First-principles data

PBEsol run on IrCo₄Ag₃(112̄0) (space group P3m1), 5.3 Å thick film finished: net magnetic moment = 0.9 μB per atom
HSE06 run on Ca2MgSi2O7 (space group P-421m) finished: lattice constant a = 7.835 Å, lattice constant c = 5.006 Å [experimental value: a = 7.829, c = 5.005 Å (akermanite, synthetic)]
rVV10 run on Mo₃ReS₇Te (space group Pm), neutral S-site vacancy (VS) (site 2 of 7), 24-atom simulation cell, with respect to the elemental phases finished: formation energy = 3.3 eV
HSE06 run on Zr₃MoRh₂ (space group P4/mmm), neutral Rh-site vacancy (VRh), simulation box of 24 atoms finished: density of states within about 0.4 eV of the Fermi level = 0.600 states/eV per atom
rVV10 run on MgYCuP₂ (space group P3m1) finished: calculated band gap = 0.3 eV
TASK run on CaScSe₂, slab cut parallel to the (100) plane, t_film ≈ 8 Å, surface ∥ parent {110}_cubic, outermost Ca → Ba finished: work function = 1.2 eV
rSCAN run on SnGe (space group P6̄m2), neutral Sn-site vacancy (VSn) (site 2 of 3), 36-atom host supercell, Ge-rich regime (remark: doubtful: it includes the strain energy of another functional's geometry) finished: formation energy = 2.2 eV
r²SCAN+D3(BJ) run on Ta₅WMo₄(110) (space group P4/mmm), 4.5 Å thick film finished: work function = 4.6 eV
r²SCAN run on PtZn₃ (space group Pm3̄m), neutral Pt-site vacancy (VPt), simulation box of 32 atoms finished: mean outward shift of the defect site's first shell of neighbours = -0.018 Å, largest shift of a host atom = 0.018 Å
PBEsol run on CaIrO3-type MgGeO₃ finished: lattice constant a = 2.820 Å, lattice constant b = 9.370 Å, lattice constant c = 6.945 Å
HSE06 run on triclinic CuWO4 (space group P-1), Se substituting for W, 1 in 4 (remark: not the ground state) finished: calculated widest gap near the Fermi level = 2.924 eV, calculated gap between filled and empty levels = 2.924 eV, net spin moment of the cell = 4 μB, largest spin moment on one atom = 0.793 μB [experimental value: undoped CuWO4 (triclinic, wolframite-related, P-1): band gap = 2.3 eV (300 K, optical absorption)]
PBEsol run on SnGe₃Si (space group P1), neutral Sn antisite on the Ge site (SnGe) (next to 1 Si and 3 Sn), simulation box of 30 atoms finished: mean outward shift of the defect site's first shell of neighbours = 0.136 Å, largest shift of a host atom = 0.138 Å
PBEsol run on Co8Al (space group I4/mmm) finished: elastic constant C13 = 183.0 GPa, elastic constant C33 = 299.8 GPa, elastic constant C44 = 159.3 GPa, largest spin moment on one atom = 1.497 μB, Poisson's ratio (Hill average) = 0.296, longitudinal speed of sound in a polycrystal = 6.459 km/s
LMBJ run on Ti₄N₄SO (space group Cm) finished: mean electron effective mass = 1.16 electron masses
HSE06 run on ScNi₂Ag (space group P4/mmm), Ti-for-Sc substitution (TiSc), site fraction 1/8 (remark: doubtful: it includes the strain energy of another functional's geometry) finished: substitution energy = 1.3 eV
PBEsol run on Ni3Ga7 (space group Im-3m), Pd substituting for Ni, 1 in 12 finished: substitution energy = -0.3 eV
HSE06 run on Zr₂PdSi₂(100) (space group Immm), 7.6 Å thick film (remark: doubtful: it includes the strain energy of another functional's geometry) finished: surface energy = 2.3 J/m²
PBEsol run on Ge₂C (space group P2₁), neutral C-site vacancy (VC) (site 2 of 2), 24-atom host supercell, Ge-rich regime finished: formation energy = 1.8 eV
PBEsol run on SnGe₂SiO₈ (space group Cmmm), neutral Ge-site vacancy (VGe), 24-atom simulation cell, with respect to the elemental phases finished: formation energy = 11.0 eV
HSE06 run on Y2Ge2O7 (space group P43212) finished: formation energy = -2.7 eV per atom
SevenNet-l3i5 (machine-learned potential) run on Ir₇NiSn₃Ge (space group Cm) finished: volume = 16 Å³ per atom
BLYP run on MgLaNO (space group Pmc21), neutral O vacancy, 32-atom cell, from the pure elements (remark: doubtful: it includes the strain energy of another functional's geometry) finished: formation energy = 6.2 eV
HSE06 run on Tl₅In₃C₆ (space group Pm) finished: calculated band gap = 0.0 eV
PET-OMat-S (machine-learned potential) run on RuNi₃Si₂ (space group Pmc2₁) finished: elastic Debye temperature = 432.2 K
LDA+U run on PuBr₃ (space group Cmcm), two-dimensional (2D) nanosheet, 1-layer slab finished: calculated band gap = 2.1 eV
PBEsol run on YSc4InN6 (space group P3m1), neutral N vacancy (site 1 of 6), 36-atom cell, from the pure elements finished: formation energy = 3.2 eV
r²SCAN run on Si5GeSn4 (space group Imm2), neutral Sn-on-Si antisite (site 5 of 5), 30-atom cell, from the pure elements finished: formation energy = 0.0 eV
r²SCAN run on VRuCoSi₃ (space group R3m), neutral Ru-site vacancy (v_Ru), simulation box of 24 atoms finished: density of states within about 0.4 eV of the Fermi level = 0.463 states/eV per atom
PET-OMat-S (machine-learned potential) run on NbIr2Cu (space group I4/mmm) finished: bulk modulus = 246 GPa
r²SCAN run on Ca₂MnPd₃As₄ (space group P4̄m2), Zr-for-Ca substitution (ZrCa), site fraction 1/8 finished: lattice constant a = 4.146 Å, lattice constant c = 11.00 Å, mean distance from the doped site to its 16 nearest neighbours = 3.272 Å, change in volume per atom = -1.415 %
PBEsol run on Pd₆Au₅Ag(001) (space group P2/m), 6.9 Å thick film finished: work function = 5.5 eV
PBEsol run on Sr₂CdO₃ (space group Immm) finished: shear modulus (Hill average) = 44.85 GPa, Young's modulus (Hill average) = 117.7 GPa, Poisson's ratio (Hill average) = 0.312, longitudinal speed of sound in a polycrystal = 5.215 km/s, transverse speed of sound in a polycrystal = 2.725 km/s